Simulation summary

ZnSb₂F₈ (#12); a hybrid's calculation of manganese's light (HSE06 ΔSCF on r²SCAN+U's structure, scaled to measurement); energy of Mn²⁺'s emission: 2.17 eV
(0 0 1) LaMg₈ surface (#139); DFT (r2SCAN); work function: 3.49 eV
SrTeO3 (P21/c); DFT (r2SCAN); formation energy: -2.11 eV/atom
LiInO₂ (#141), point defect Hᵢ; a hydrogen-like model (on r²SCAN's band mass) (remark: a hydrogen-like estimate); defect's donor level, below the conduction-band bottom: 0.01 eV; defect's deepest level, from the nearer band edge: 0.01 eV
YHfN₂ (#141); DFT (r2SCAN); density: 9.50 g/cm³; energy above competing phases: 68 meV/atom; cohesive energy: 6.93 eV/atom; states at Fermi level: 0.22 per eV per atom
MnCo₅Pt₄ (#63); DFT (r2SCAN); largest atomic moment: 3.76 μB; magnetisation: 1.33 T; size of the spin polarisation at Fermi level: 49 %; lead of parallel spins over the best other order: 71 meV per magnetic atom
AgSO4 (C2/c), (110) surface, on: cation; DFT (r2SCAN); adsorption energy of H2O on a metal or metalloid ion: -0.70 eV; adsorption energy of NH3 on a metal or metalloid ion: -1.08 eV; adsorption energy of H2O on a metal or metalloid ion less that of NH3: 0.38 eV
Cu₃SeBr₂ (#44); DFT (r2SCAN); formation energy: -0.30 eV/atom
Re₂Pd₃ (#166); DFT (r2SCAN); density: 15.69 g/cm³; energy above competing phases: 152 meV/atom; cohesive energy: 5.36 eV/atom; states at Fermi level: 0.96 per eV per atom
epsilon-TaN (#189); DFT (r2SCAN); formation energy: -1.35 eV/atom [experimental value: TaN (phase not stated): formation enthalpy = -1.261 eV/atom (298 K)]
Zn₄PSeSCl (#7); hybrid DFT (HSE06); calculated least direct gap: 2.75 eV; calculated band gap with spin-orbit coupling: 2.72 eV; density: 4.13 g/cm³; energy above competing phases: 19 meV/atom
Ag (#47); r²SCAN+rVV10; density: 10.37 g/cm³; energy above competing phases: 53 meV/atom; cohesive energy: 3.12 eV/atom; states at Fermi level: 0.26 per eV per atom [experimental value: Ag (Fm-3m): cohesive energy = 69.12 kcal/mol, or 2.997 eV per atom (enthalpy of atomisation at 298 K); Ag (phase not stated): density = 10.5 g/cm³ (293 K, cubic)]
ordered Ba₀.₂Sr₀.₈Sc₂Zr₂Sb₂S (#87); DFT (r2SCAN); bulk modulus: 75 GPa
La₂O₂Te (#139); DD-r²SCANH with spin-orbit coupling; excess of the least direct gap over the band gap by DD-r2SCANH: 0.16 eV
Cs₄RbBiNbO₃ (#14); r²SCAN+rVV10; elongation of the equilibrium shape: 1.04; flatness of the equilibrium shape: 1.24; share of the equilibrium shape on its main form of face: 23 %; mean surface energy of the equilibrium shape: 0.25 J/m²; formation energy of a 5 nm particle: -1.506 eV per atom; sphericity of the equilibrium shape: 0.90
(0001) TiInB surface (#164); BEEF-vdW, on RPBE's structures; adsorption energy of CO by BEEF-vdW: -0.05 eV